r²SCAN predicts that NiAs-type PtBi (P63/mmc) has a DOS within ~0.2 eV of E_F of 0.437 states/eV per atom and a Fermi-surface average of v_F of 9.376 10⁵ m/s.
PBE gives layered perovskite MoSr2O4 (I4/mmm) (P = 2 GPa) a DOS within ~0.2 eV of E_F of 0.344 states/eV per atom.
PBEsol predicts that Sn2CuAg (P-6m2) has a DOS within ~0.2 eV of E_F of 0.354 states/eV per atom.
PBE+D3(BJ) predicts that TiPd4AlI2 (Imm2) (-1.2% biaxial strain in the (001) plane) has a DOS within ~0.2 eV of E_F of 0.760 states/eV per atom, an energy relative to the unstrained structure of 1.699 meV atom⁻¹ and a direction-averaged in-plane stress σ_ip (positive for tension) of -0.986 GPa.
PBE predicts that Mn2SrAs2 (P-3m1) ((0001)-plane biaxial strain: +1.6%) (remark: doubtful) has a DOS within ~0.2 eV of E_F of 0.174 states/eV per atom.
PBE predicts that Ga8AuSb (C222) has a DOS within ~0.2 eV of E_F of 0.379 states/eV per atom.
PBEsol predicts that iron monoaluminide (FeAl) (Pm-3m) ((110)-plane biaxial strain: +2%) has a DOS within ~0.2 eV of E_F of 1.105 states/eV per atom, a Fermi-surface average of v_F of 3.038 10⁵ m/s, a spin polarization ratio near the Fermi energy of -75.59 %, a highest spin magnetic moment among all atomic sites of 0.753 μB and an energy relative to the unstrained structure of 11.23 meV atom⁻¹. Measurements on unstrained FeAl (Pm-3m) find an ordered moment of 0 μB (for Fe).
PBEsol predicts that a sheet of NbWS2Se2 (+0.75% biaxial strain in its plane) has a DOS within ~0.2 eV of E_F of 0.524 states/eV per atom.
PBE predicts that Cd2OTe (P3m1) (P = 4 GPa) has a DOS within ~0.2 eV of E_F of 0.249 states/eV per atom.
r²SCAN predicts that AgYLiP2 (Pmmm) (under uniaxial strain of -2% in the [010] direction) has a DOS within ~0.2 eV of E_F of 0.378 states/eV per atom.
PBE predicts that Ru3Pt (Pm-3m) (on the lattice of Fe3Pt) has a DOS within ~0.2 eV of E_F of 0.841 states/eV per atom and a Fermi-surface average of v_F of 7.080 10⁵ m/s.
PBEsol predicts that AlCoAg2 (P4/mmm) (P = 2 GPa) (remark: doubtful) has a DOS within ~0.2 eV of E_F of 0.575 states/eV per atom.